DFT results

| Crystal | Symmetry | System | Theory | Remark | Result | experimental value |
|---|---|---|---|---|---|---|
| InScGaAl₂N₅ | Cm, No. 8 | - | GW (G0W0@r2SCAN) | - | computed energy band gap 3.4 eV | - |
| Hf₄TiS₆Se₄ | P3m1, No. 156 | under uniaxial strain of +0.5% in the [11̄00] direction | HSE06+D3(BJ) | - | computed Eg (direct) 0.964 eV; E(ε) − E(0) 0.235 meV per atom; σ_uniaxial (tensile > 0) 0.700 GPa | - |
| GdRbS₂ | R3̄m, No. 166 | - | r2SCAN meta-GGA | - | computed energy band gap 2.4 eV | GdRbS2 (R-3m): optical gap 3.86 eV (at room temperature, from photoluminescence excitation spectra, on an Eu-doped single crystal) |
| ZnHgSSe | Cc, No. 9 | - | DFT-LDA | - | V/N 23 Å³/atom | - |
| Sc₄SbTe₄ | C2/m, No. 12 | under uniaxial strain of -2% in the [001] direction | HSE06 hybrid DFT | - | D(E) averaged from about 0.2 eV below to about 0.2 eV above EF 0.271 states/eV per atom; E(ε) − E(0) 2.208 meV per atom; σ_uniaxial (tensile > 0) -1.300 GPa | - |
| InGaAl₂Sb₂As₂ | Cm, No. 8 | under uniaxial strain of +1.2% in the [010] direction | HSE06 hybrid DFT | - | first-shell Sb bond distance (max.) 2.804 Å; mean transverse strain ε_trans -0.292 % | - |
| Cu₂InGaS₄ | I4̄, No. 82 | under uniaxial strain of -1.5% in the [110] direction | DFT (PBEsol) | - | lowest zone-centre optic mode frequency (negative when imaginary) 75.55 cm⁻¹ | - |
| GeSi₃ | P3m1, No. 156 | - | TASK | - | computed energy band gap 0.8 eV | - |
| Al₅N₂P₂Sb | R3m, No. 160 | under uniaxial strain of +2.25% in the [112̄0] direction | rMGGAC | - | D(E) averaged from about 0.2 eV below to about 0.2 eV above EF 0.128 states/eV per atom | - |
| InGa3Al2Sb6 | Pmm2 | - | TASK | doubtful | electron effective mass 0.14 m_e | - |
| Cs₂AgF₅ | P4/mmm, No. 123 | - | r2SCAN+D3(BJ) | doubtful: it includes the strain energy of another functional's geometry | formation energy -2.2 eV atom⁻¹ | - |
| LiZrRhSi | F4̄3m, No. 216 | - | DFT (PBEsol) | - | elastic modulus C44 101.3 GPa; Voigt-Reuss-Hill Poisson ratio ν_VRH 0.290; longitudinal wave speed cL in a polycrystal 6.257 km s⁻¹; polycrystalline shear wave velocity 3.405 km s⁻¹; θD^el 465.4 K | - |